Calculated properties

Task: estimate the PBEsol result for Fe1 H1 O2 (Cmcm, No. 63) (initial space group C2/m).
Answer: formation energy -1.1 eV per atom
Experimentally, it has a formation enthalpy of -549.6 kJ/mol (powder, 298.15 K, acid-solution calorimetry).

Q: What does PBE give for C2 Hf1 Si1 (P3m1, No. 156)?
A: The formation energy is -0.1 eV per atom.